Within r²SCAN, yttrium orthoscandate (Pnma) (remark: without LO-TO splitting) is found to have a top optical phonon of 666 cm⁻¹.
Na3AlP2 (Ibam) was studied in r²SCAN (remark: without LO-TO splitting), where its top optical phonon equals 409 cm⁻¹.
In2HfO5 (Pnma) was studied in r²SCAN (remark: without LO-TO splitting), where its top optical phonon equals 827 cm⁻¹.
NiPt2Se6 (C2/m) was studied in r2SCAN+rVV10 (remark: without LO-TO splitting), where its top optical phonon equals 286 cm⁻¹.
Within r2SCAN+rVV10, CsPO2S (P-1) (remark: without LO-TO splitting) is found to have a top optical phonon of 1217 cm⁻¹.
Within r2SCAN+rVV10, Ca2SnS4 (Cmmm) (remark: without LO-TO splitting) is found to have a top optical phonon of 303 cm⁻¹.
BaAg2MgV2O8 (P-3) was studied in r²SCAN (remark: without LO-TO splitting), where its top optical phonon equals 878 cm⁻¹.
Within r²SCAN, Hg6Si2O7 (C2/m) (remark: without LO-TO splitting) is found to have a top optical phonon of 1120 cm⁻¹.
LiGdP4O12 (C2/c) was studied in r²SCAN (remark: without LO-TO splitting), where its top optical phonon equals 1319 cm⁻¹.
Sr2Bi (I4/mmm) was studied in r2SCAN+rVV10 (remark: without LO-TO splitting), where its top optical phonon equals 138 cm⁻¹.
Ca3Ir4Si4 (I-43m) was studied in r²SCAN (remark: without LO-TO splitting), where its top optical phonon equals 466 cm⁻¹.
Within r2SCAN+U, FeInVF6 (C2) (remark: has imaginary modes; without LO-TO splitting) is found to have a top optical phonon of 502 cm⁻¹.
Within r2SCAN+rVV10, Sn2O(C4O4)·H2O (C2/m) (remark: without LO-TO splitting) is found to have a top optical phonon of 3148 cm⁻¹.
Zr(C2O4)(OH)2 (C2/c) was studied in r²SCAN (remark: without LO-TO splitting), where its top optical phonon equals 3548 cm⁻¹.
Ca2GeTe3 (Immm) was studied in r2SCAN+rVV10 (remark: has imaginary modes; without LO-TO splitting), where its top optical phonon equals 198 cm⁻¹.
CdZn3O4 (Pmn21) was studied in r²SCAN (remark: without LO-TO splitting), where its top optical phonon equals 547 cm⁻¹.
cubic barium silicide was studied in r²SCAN (remark: without LO-TO splitting), where its top optical phonon equals 351 cm⁻¹. In the lab, BaSi2 (orthorhombic, Pnma) shows a highest zone-centre phonon of 486 cm⁻¹ (film, Raman microscopy).
Within r²SCAN, NASICON-type Na4Zr2Ge3O12 (remark: without LO-TO splitting) is found to have a top optical phonon of 929 cm⁻¹.
Within r2SCAN+rVV10, GeSeS (P21/c) (remark: without LO-TO splitting) is found to have a top optical phonon of 400 cm⁻¹.
Cs3P6N11 (P4132) was studied in r²SCAN (remark: without LO-TO splitting), where its top optical phonon equals 1239 cm⁻¹.
Within r2SCAN+rVV10, Li2(N2H4)(BH4)2 (P212121) (remark: without LO-TO splitting) is found to have a top optical phonon of 3470 cm⁻¹.
SrSn3O4 (P-62c) was studied in r²SCAN (remark: has imaginary modes; without LO-TO splitting), where its top optical phonon equals 648 cm⁻¹.
Within r²SCAN, Ti2Ni2AlSb (I-42d) (remark: without LO-TO splitting) is found to have a top optical phonon of 360 cm⁻¹.
Within r²SCAN, Sc3BO6 (Cmc21) (remark: without LO-TO splitting) is found to have a top optical phonon of 899 cm⁻¹.